SrAl2ZrO6 (I-42m)
functional: DFT-r2SCAN
average electron effective mass: 1.24 mₑ

germanium monosulfide (#160)
functional: RPBE
remark: doubtful: it relaxed to a cell whose proportions differ from the given one's by over 8%; without LO-TO splitting
highest-frequency Γ mode without LO–TO splitting: 252 cm⁻¹

CdInGaO4 (R3m)
functional: DFT-r2SCAN
remark: doubtful: it includes the strain energy of another functional's geometry
E_form: -1.74 eV atom⁻¹

HfSnS4 (#115), on the lattice of HfTiS4
functional: DFT-PBEsol
remark: doubtful
density of electronic states g(E) within roughly 0.2 eV on either side of the Fermi level: 0.113 states/eV per atom

tungsten disulfide, 2D sheet
functional: DFT-r2SCAN
work function φ: 5.87 eV

AlB4N5 (Cm)
functional: DFT (LDA)
remark: doubtful: it includes the strain energy of another functional's geometry
E_form: -1.28 eV atom⁻¹

Ni3Cd3S4 (#6)
functional: DFT-r2SCAN
remark: doubtful
density of electronic states g(E) within roughly 0.2 eV on either side of the Fermi level: 0.228 states/eV per atom

MnCo3 (#166)
functional: DFT-PBE
density of electronic states g(E) within roughly 0.2 eV on either side of the Fermi level: 1.096 states/eV per atom
mean magnitude of the group velocity on the Fermi surface: 2.929 10⁵ m/s
electron spin polarization in an energy window around E_F: -43.27 %
highest spin magnetic moment among all atomic sites: 2.720 Bohr magnetons
observed: Co0.75Mn0.25 (alloy, Fm-3m): ordered moment = 0.6 μB (for Co, average moment)

BiFeO3 (R3c), +1% biaxial strain in the (0001) plane
functional: DFT-PBEsol
remark: not the ground state
net magnetization: 0.65 μB/atom
observed: BiFeO3 (perovskite): saturation moment per atom = 0.01 μB (in a saturating field, 5 K, weak ferromagnetism of canted antiferromagnet, epitaxial film, SQUID magnetometry)

ordered HfTe0.5Se0.5S, 2D sheet
functional: DFT-r2SCAN
ionization potential (IP): 5.84 eV

ordered Ba0.5Sr0.5TiO3 (#6), +0.8% biaxial strain in the (100) plane
functional: PET-OMAD-S (machine-learned potential)
V/N: 12.3 A^3/atom

ordered Ba0.75Ca0.25Si2 (#65)
functional: PBEsol+D3
density of electronic states g(E) within roughly 0.4 eV on either side of the Fermi level: 0.495 states/eV per atom

B2NP (#160), -1% biaxial strain in the (0001) plane
functional: GFN1-xTB (tight binding)
V/N: 8.8 A^3/atom

YIn4N5 (I4/m), +1.5% biaxial strain in the (001) plane
functional: mBJ
average electron effective mass: 0.16 mₑ

orthorhombic perovskite magnesium titanate (#62)
functional: DFT-r2SCAN
energy relative to the C2/m phase: -6.32 meV per atom

Mo3ReS8 (#187), +3% biaxial strain in the (0001) plane
functional: DFT-PBE
net magnetization: 0.04 μB/atom

beta-Nb2N (P-31m)
functional: DFT-PBEsol
V/N: 13.1 A^3/atom

Ta3Nb4VN8 (#8)
functional: SevenNet-l3i5 (machine-learned potential)
E_form: -1.09 eV atom⁻¹

Al2TaNbO8 (I-4m2)
functional: MACE-MPA-0 (machine-learned potential)
E_form: -2.91 eV atom⁻¹

Ag2Ni3Sn2 (#12), -3.6% biaxial strain in the (001) plane
functional: DFT-PBEsol
calculated E_g: 0.00 eV

Fe2PtNi9 (#123)
functional: RPBE
V/N: 11.8 A^3/atom

ordered Ba0.5Ca0.5TiO3 (#225), +0.75% biaxial strain in the (111) plane
functional: DFT-PBEsol
remark: doubtful: the result may have an error that comes from the set-up or the analysis
average electron effective mass: 0.56 mₑ

Ge2ScGaTe5 (#156)
functional: rev-vdW-DF2
density of electronic states g(E) within roughly 0.2 eV on either side of the Fermi level: 0.413 states/eV per atom

barium titanate (#20), +1.5% uniaxial strain along [001], other dimensions held
functional: DFT-PBE
calculated E_g: 2.26 eV
observed: BaTiO3 (P4mm): band gap = 3.3 eV (n-type)